{"compound": "Ca2RhPdGa", "space_group": "Imm2", "method": "HSE06", "computed energy band gap [eV]": 0.00}
{"compound": "Ba2NiPt2", "space_group": "P-3m1", "method": "HISS", "computed energy band gap [eV]": 0.00}
{"compound": "copper phosphide CuP", "space_group": "No. 63", "method": "HSE12s+SOC", "computed energy band gap [eV]": 0.00}
{"compound": "Zr2Ta2SiGe", "space_group": "Cmcm", "method": "HSE06", "computed energy band gap [eV]": 0.00}
{"compound": "indium aluminum gallium oxide InAlGa2O6", "space_group": "No. 8", "method": "DD-r²SCANH", "computed energy band gap [eV]": 5.46}
{"compound": "magnesium bismuth oxide MgBiO3", "space_group": "No. 148", "method": "HISS+SOC", "computed energy band gap [eV]": 2.10}
{"compound": "lead tin telluride Pb5SnTe6", "space_group": "No. 12", "method": "B3LYP", "computed energy band gap [eV]": 1.42}
{"compound": "ruthenium nickel germanide RuNiGe2", "space_group": "No. 225", "method": "PBEsol", "computed energy band gap [eV]": 0.00}
{"compound": "In2S3", "space_group": "R-3c", "method": "r²SCAN+D4", "computed energy band gap [eV]": 1.09, "experiment": "In2S3 (β, I41/amd): band gap 2.1 eV (indirect)"}
{"compound": "ThSi2-type YSi2", "space_group": "I41/amd", "system": "+3% uniaxial strain along [100]", "method": "HISS", "computed energy band gap [eV]": 0.00, "experiment": "unstrained YSi2 (phase not stated): band gap 0 eV (metallic, no gap)"}
{"compound": "Ag2CdSe4", "space_group": "I41/a", "system": "at 8 GPa", "method": "HSEsol", "computed energy band gap [eV]": 0.82}
{"compound": "In3GaSbPAs2", "space_group": "No. 8", "method": "HISS", "computed energy band gap [eV]": 0.35}
{"compound": "ilmenite-type MnNiO3", "system": "biaxially strained by -1% in the (0001) plane", "method": "HSE06", "computed energy band gap [eV]": 3.52, "experiment": "MnNiO3 (rhombohedral, R-3): band gap 2.2 eV (nanostructure, UV-visible absorption)"}
{"compound": "bismuth niobate", "space_group": "No. 36", "system": "+2% (001) biaxial strain, out-of-plane dimension fixed", "method": "PBEsol0", "computed energy band gap [eV]": 4.25, "experiment": "unstrained BiNbO4 (phase not stated): band gap 2.6 eV"}
{"compound": "CdSiP2", "space_group": "Pna21", "system": "on the lattice of ZnSiP2", "method": "HSE06", "computed energy band gap [eV]": 2.47, "experiment": "unstrained CdSiP2 (chalcopyrite, I-42d): band gap 2.2 eV (0 K)"}
{"compound": "calcium fluoride", "space_group": "No. 225", "system": "uniaxially strained by -0.75% along [110]", "method": "HSE06", "computed energy band gap [eV]": 9.46, "experiment": "unstrained CaF2 (Fm-3m): band gap 11.8 eV (indirect)"}
{"compound": "monoclinic yttrium oxide", "method": "LDA", "computed energy band gap [eV]": 3.93, "experiment": "Y2O3 (Ia-3): band gap 5.6 eV (approximate)"}
{"compound": "InGa2S2Se", "space_group": "No. 8", "method": "HISS", "computed energy band gap [eV]": 2.44}
{"compound": "CuZn5", "space_group": "R32", "method": "r²SCAN+rVV10", "computed energy band gap [eV]": 0.00}
{"compound": "Zr2PbGeS6Se2", "space_group": "No. 8", "system": "biaxially strained by +0.5% in the (100) plane", "method": "HISS", "computed energy band gap [eV]": 1.37}
{"compound": "zirconium molybdenum selenide ZrMoSe4", "space_group": "No. 187", "method": "r²SCAN+rVV10", "computed energy band gap [eV]": 0.00}
{"compound": "ZnGa2SiO6", "space_group": "No. 164", "system": "at the lattice parameters of ZnGa2GeO6", "method": "optB88-vdW", "computed energy band gap [eV]": 0.45}
{"compound": "TiAuGa", "space_group": "F-43m", "system": "-3.6% biaxial strain in the (001) plane, other dimensions held", "method": "HSE06", "computed energy band gap [eV]": 1.01}
{"compound": "C40 CrSi2", "space_group": "P6222", "method": "TASK", "computed energy band gap [eV]": 0.58, "experiment": "band gap 0.35 eV (C40, single crystal)"}